First-principles data

PET-MAD-S 1.6 (machine-learned potential) run on rhombohedral GeSi₂C₂ (#160) finished: cell volume per atom = 12.4 Å^3/atom
rev-vdW-DF2 run on MoAl3 (I4/mmm) finished: cell volume per atom = 15.0 Å^3/atom; vs experimental value: MoAl3 (Cm): volume 15.11 Å³/atom (diffraction)